Q: What does OFR2 give for Ca2TaNO3 (Cmcm)?
A: The theoretical direct band gap is 1.044 eV.

Q: What does HISS give for stannite Cu2ZnGeSe4 (I-42m) (-2% biaxial strain in the (001) plane)?
A: The theoretical direct band gap is 1.480 eV, the energy difference ΔE with respect to the unstrained lattice is 5.069 meV/atom and the average of the two in-plane principal stresses (tension taken as positive) is -1.895 GPa.
When unstrained Cu2ZnGeSe4 (I-4) is measured, the band gap is 1.38 eV (powder, diffuse reflectance).

Task: estimate the HISS result for monoclinic SrOBr (#12) (at 6 GPa).
Answer: theoretical direct band gap 5.500 eV

Task: estimate the r²SCAN result for monoclinic Ga₂S₂Se (#9) (-2% biaxial strain in the (001) plane).
Answer: theoretical direct band gap 2.216 eV